First-principles data

1. NiAg3 (No. 123): DFT-HSE06 stiffness matrix element C13 101.0 GPa, stiffness matrix element C33 116.5 GPa, stiffness matrix element C44 58.40 GPa, ν (Hill average) 0.367, polycrystalline longitudinal sound velocity 3.813 km/s, polycrystalline shear wave velocity 1.747 km/s
2. MoRu2Ni (No. 187): DFT-HSE06 stiffness matrix element C13 191.3 GPa, stiffness matrix element C33 477.6 GPa, stiffness matrix element C44 102.1 GPa, ν (Hill average) 0.321, polycrystalline longitudinal sound velocity 6.218 km/s, polycrystalline shear wave velocity 3.193 km/s
3. Al4P3N (R3m): DFT-PBEsol stiffness matrix element C13 56.97 GPa, stiffness matrix element C33 212.6 GPa, stiffness matrix element C44 40.59 GPa, ν (Hill average) 0.303, theoretical Vickers hardness (Hv, empirical model) 6.665 GPa, polycrystalline longitudinal sound velocity 7.893 km/s
4. FeCo2Mg4 (No. 139): DFT-PBEsol stiffness matrix element C13 55.55 GPa, stiffness matrix element C33 64.59 GPa, stiffness matrix element C44 58.95 GPa, largest on-site spin moment 2.206 μ_B, ν (Hill average) 0.294, polycrystalline longitudinal sound velocity 5.064 km/s
5. TiRuPdGa (No. 119): DFT-HSE06 stiffness matrix element C13 171.2 GPa, stiffness matrix element C33 285.2 GPa, stiffness matrix element C44 106.8 GPa, ν (Hill average) 0.308, polycrystalline longitudinal sound velocity 5.906 km/s, polycrystalline shear wave velocity 3.113 km/s
6. Zr2AgAl (P4/mmm): DFT-PBEsol stiffness matrix element C13 94.51 GPa, stiffness matrix element C33 171.0 GPa, stiffness matrix element C44 83.06 GPa, intraband plasma frequency ωp (isotropic average) 4.566 eV, in-plane Drude plasma frequency 5.059 eV, unscreened plasma frequency along c 3.367 eV
7. Sc2ZnO4 (No. 160): DFT-PBEsol stiffness matrix element C13 98.28 GPa, stiffness matrix element C33 235.9 GPa, stiffness matrix element C44 53.86 GPa, ν (Hill average) 0.342, polycrystalline longitudinal sound velocity 7.468 km/s, polycrystalline shear wave velocity 3.658 km/s
8. In2GaAl2As5 (I-4m2): DFT-PBEsol stiffness matrix element C13 49.26 GPa, stiffness matrix element C33 93.99 GPa, stiffness matrix element C44 43.84 GPa, ν (Hill average) 0.276, theoretical Vickers hardness (Hv, empirical model) 5.123 GPa, polycrystalline longitudinal sound velocity 4.745 km/s
9. ZrNbCN (P4/mmm): DFT-r2SCAN stiffness matrix element C13 126.4 GPa, stiffness matrix element C33 531.0 GPa, stiffness matrix element C44 150.6 GPa, ν (Hill average) 0.236, polycrystalline longitudinal sound velocity 8.368 km/s, polycrystalline shear wave velocity 4.917 km/s
10. RbNaMg2P2 (No. 99): DFT-PBEsol stiffness matrix element C13 15.80 GPa, stiffness matrix element C33 23.13 GPa, stiffness matrix element C44 10.07 GPa, ν (Hill average) 0.237, polycrystalline longitudinal sound velocity 4.325 km/s, polycrystalline shear wave velocity 2.539 km/s
11. V2AlC (R-3m): DFT-PBEsol stiffness matrix element C13 95.82 GPa, stiffness matrix element C33 327.8 GPa, stiffness matrix element C44 35.25 GPa, ν (Hill average) 0.310, polycrystalline longitudinal sound velocity 7.481 km/s, polycrystalline shear wave velocity 3.923 km/s; vs experimental value: V2AlC (211 MAX phase, P63/mmc): Poisson's ratio 0.2; V2AlC (P63/mmc): longitudinal speed of sound 7.989 km/s (polycrystal, ultrasonic speeds of sound), transverse speed of sound 4.913 km/s (polycrystal, ultrasonic speeds of sound)
12. CaYS2 (P4/mmm): DFT-PBEsol stiffness matrix element C13 21.53 GPa, stiffness matrix element C33 202.8 GPa, stiffness matrix element C44 38.14 GPa, intraband plasma frequency ωp (isotropic average) 5.060 eV, in-plane Drude plasma frequency 5.147 eV, unscreened plasma frequency along c 4.881 eV
13. ScNbP2 (No. 166): DFT-PBEsol stiffness matrix element C13 103.0 GPa, stiffness matrix element C33 217.2 GPa, stiffness matrix element C44 119.9 GPa, ν (Hill average) 0.251, polycrystalline longitudinal sound velocity 7.144 km/s, polycrystalline shear wave velocity 4.120 km/s
14. YSc4AlN6 (No. 164): DFT-r2SCAN stiffness matrix element C13 93.29 GPa, stiffness matrix element C33 450.8 GPa, stiffness matrix element C44 144.2 GPa, ν (Hill average) 0.218, polycrystalline longitudinal sound velocity 9.347 km/s, polycrystalline shear wave velocity 5.610 km/s
15. Ca2MgO3 (No. 164): PBEsol+D3(BJ) stiffness matrix element C13 71.58 GPa, stiffness matrix element C33 262.3 GPa, stiffness matrix element C44 99.77 GPa, ν (Hill average) 0.219, polycrystalline longitudinal sound velocity 8.465 km/s, polycrystalline shear wave velocity 5.079 km/s
16. SrAc2S2H4 (No. 139): SOGGA stiffness matrix element C13 36.65 GPa, stiffness matrix element C33 76.19 GPa, stiffness matrix element C44 39.12 GPa, ν (Hill average) 0.234, polycrystalline longitudinal sound velocity 4.343 km/s, polycrystalline shear wave velocity 2.560 km/s
17. RbMg2BO3Br2 (R32): DFT-PBEsol stiffness matrix element C13 18.06 GPa, stiffness matrix element C33 29.16 GPa, stiffness matrix element C44 5.44 GPa, ν (Hill average) 0.328, polycrystalline longitudinal sound velocity 4.163 km/s, polycrystalline shear wave velocity 2.108 km/s
18. Ba2CaAl (No. 99): DFT-PBEsol stiffness matrix element C13 11.49 GPa, stiffness matrix element C33 19.12 GPa, stiffness matrix element C44 11.04 GPa, intraband plasma frequency ωp (isotropic average) 2.909 eV, in-plane Drude plasma frequency 3.269 eV, unscreened plasma frequency along c 2.001 eV
19. Cd4ZnS3Se2 (No. 160): DFT-PBEsol stiffness matrix element C13 41.91 GPa, stiffness matrix element C33 99.63 GPa, stiffness matrix element C44 15.62 GPa, ν (Hill average) 0.359, polycrystalline longitudinal sound velocity 4.050 km/s, polycrystalline shear wave velocity 1.897 km/s
20. Au3VSSe3 (No. 160): DFT-PBEsol stiffness matrix element C13 29.30 GPa, stiffness matrix element C33 59.69 GPa, stiffness matrix element C44 19.35 GPa, ν (Hill average) 0.308, polycrystalline longitudinal sound velocity 2.842 km/s, polycrystalline shear wave velocity 1.497 km/s
21. HfGe2SiO8 (No. 119): DFT-PBEsol stiffness matrix element C13 143.9 GPa, stiffness matrix element C33 448.7 GPa, stiffness matrix element C44 52.20 GPa, ν (Hill average) 0.332, polycrystalline longitudinal sound velocity 6.839 km/s, polycrystalline shear wave velocity 3.429 km/s
22. Ba5Sb2OS (P4/mmm): DFT-PBEsol stiffness matrix element C13 21.50 GPa, stiffness matrix element C33 74.86 GPa, stiffness matrix element C44 18.29 GPa, ν (Hill average) 0.260, polycrystalline longitudinal sound velocity 3.640 km/s, polycrystalline shear wave velocity 2.073 km/s
23. K2CdSnBr6 (No. 146): DFT-PBEsol stiffness matrix element C13 19.42 GPa, stiffness matrix element C33 24.55 GPa, stiffness matrix element C44 8.23 GPa, ν (Hill average) 0.372, polycrystalline longitudinal sound velocity 2.897 km/s, polycrystalline shear wave velocity 1.309 km/s
24. Hf2NbAu (P4/mmm): DFT-PBEsol stiffness matrix element C13 125.8 GPa, stiffness matrix element C33 170.5 GPa, stiffness matrix element C44 74.64 GPa, ν (Hill average) 0.381